Simulation summary

Formula; Space group; System; measured; Theory; Remark; max. atomic spin moment ms [μ_B]
K3MnH5; I4/mcm; -; -; AM05; not the ground state; 4.102
CsNiI3(10-10); P6_3/mmc; 6.8 Å film; -; DFT (PBEsol); not the ground state; 1.239
iron(II) pyrophosphate; C2/m; -; -; r2SCAN meta-GGA; -; 3.691
Cu2NiO3(100); Pmmn; 3.9 Å film; -; r2SCAN meta-GGA; not the ground state; 1.667
Ba2LaRuO6; P-1; -; ordered moment 1.96 μB (powder, for Ru, neutron diffraction); r2SCAN+D3(BJ); not the ground state; 1.820
Li2RuSnO6; Pnn2; -; -; vdW-DF; doubtful: the smearing may have much effect on the result; 1.102
Fr4IrO4; C2/m; neutral vacancy on the Fr sublattice (V_Fr) (6-fold site), 36-atom cell; -; r2SCAN meta-GGA; not the ground state; 1.570
CoPtF6; R-3; (10-10) surface, 5.8 Å film; -; r2SCAN+rVV10; -; 2.952
Y6Mn2Al2PS13; P1; -; -; DFT-LDA; "not the ground state; doubtful: the moment doesn't fit the electron count, so bands are partly filled on this k-mesh"; 3.661
EuVO4; I41/a; (001) surface, 8.5 Å film; -; DFT (PBEsol); -; 6.093
Fe2BiSbO8; Immm; -; -; HSE12; not the ground state; 4.264
AgCo2GaF8; Cmmm; -; -; DFT (PBEsol); not the ground state; 2.591